First-principles data

V$_2$ZrSi$_2$ [I4/mmm, #139]
functional: PBE
calculated band gap: 0.00 eV

InI [Cmcm], +0.8% uniaxial strain along [010]
functional: r²SCAN
calculated band gap: 1.54 eV

Li$_8$PbO$_6$ [R$\bar{3}$, #148], at 2.5 GPa
functional: WC
calculated band gap: 2.68 eV

BaSrTi2O6 [Pm], at 6 GPa
functional: PBE0
calculated band gap: 4.17 eV
measured: Ba0.5Sr0.5TiO3 (alloy, Pm-3m): optical gap = 3.96 eV (film)

Hf$_3$TiO$_8$ [P$\bar{4}$2m, #111], fixed Hf$_3$ZrO$_8$ cell
functional: GW (G₀W₀@PBE)
calculated band gap: 5.33 eV

CdHgAsBr [R3m]
functional: HSE06
calculated band gap: 0.00 eV

FePtNi$_2$ [Pmm2, #25]
functional: RPBE
calculated band gap: 0.00 eV

NbTa [Cmmm], on the lattice of NbW
functional: LAK
calculated band gap: 0.00 eV

Cd$_2$Sc$_2$InGaO$_8$ [C2/m, #12], -1% isotropic strain within the (010) plane
functional: HSEsol
calculated band gap: 3.21 eV

Mg$_3$S$_2$Se [P3m1, #156]
functional: HSE06
calculated band gap: 3.76 eV

SrTiO$_3$ [P4mm, #99]
functional: GW (G₀W₀@PBE)
calculated band gap: 3.35 eV
measured: SrTiO3 (perovskite, Pm-3m): band gap = 3.1 eV (indirect)

Sn$_5$Zn$_3$O$_8$ [P4mm, #99]
functional: LDA+U
calculated band gap: 0.00 eV

1T-FeCl$_2$ [P$\bar{3}$m1, #164], fixed FeBr$_2$ cell
functional: r2SCAN+rVV10
calculated band gap: 0.00 eV

In$_2$SbBi [P4mm, #99], -2.4% isotropic strain within the (110) plane
functional: revTPSS
calculated band gap: 0.00 eV

Mo2S2SeTe [P3m1], -2.4% biaxial strain in the (0001) plane
functional: PBE+D3(BJ)
calculated band gap: 0.36 eV

monoclinic NaOH, +0.75% isotropic strain within the (010) plane
functional: GW (G₀W₀@PBE)
calculated band gap: 5.86 eV

HfTi3O8 [Cm]
functional: PBE
calculated band gap: 2.89 eV

Ta$_2$CGe [R$\bar{3}$m, #166], fixed Ta$_2$CSi cell
functional: PBEsol
calculated band gap: 0.00 eV

Ge6SeTe5 [Cm], +2% biaxial strain in the (001) plane
functional: LDA
calculated band gap: 0.28 eV

Ti$_4$Se$_5$Te$_3$ [Pm, #6], fixed Mo$_4$Se$_5$Te$_3$ cell
functional: r2SCAN+D3(BJ)
calculated band gap: 0.00 eV

TlTaS3 [Pnma], +2.25% uniaxial strain along [100], other dimensions held
functional: PBE0@PBE
calculated band gap: 2.03 eV
measured: unstrained TlTaS3 (chain structure of edge-sharing double octahedra, Pnma): band gap = 0.78 eV (powder, optical measurement)

ZrTaIrZn [P4mm, #99]
functional: PBEsol
calculated band gap: 0.00 eV

BaZn$_2$F$_6$ [P$\bar{3}$m1, #164]
functional: GLLB-SC
calculated band gap: 7.05 eV

Rh$_2$Cu [I4/mcm, #140]
functional: r²SCAN
calculated band gap: 0.00 eV

Mo$_4$S$_5$SeTe$_2$ [Cm, #8], +1.5% isotropic strain within the (100) plane
functional: rev-vdW-DF2
calculated band gap: 0.36 eV

Ti$_2$Ga [P6$_3$/mmc, #194], under uniaxial strain of +2% in the [11$\bar{2}$0] direction
functional: PBE
calculated band gap: 0.00 eV

NiV$_2$ [Fm$\bar{3}$m, #225]
functional: r²SCAN
calculated band gap: 0.00 eV

HfZr$_3$O$_8$ [Pm$\bar{3}$m, #221]
functional: HSE06
calculated band gap: 5.04 eV

AgInAsI [R3m, #160], -4.5% isotropic strain within the (11$\bar{2}$0) plane
functional: LDA
remark: doubtful: the gap is so narrow that the bands may be crossed or inverted
calculated band gap: 0.09 eV

NaNbO$_3$ [R3m, #160], +1.6% isotropic strain within the (0001) plane
functional: GW (G₀W₀@PBEsol)
calculated band gap: 3.93 eV
measured: unstrained NaNbO3 (Pbcm): band gap = 3.4 eV (photoconductivity)

rhombohedral KNbO$_3$ [R3m, #160]
functional: HSE06@PBE
calculated band gap: 4.26 eV

CaNb2O6 [P42/mnm], -2.4% biaxial strain in the (001) plane
functional: r²SCAN
calculated band gap: 2.57 eV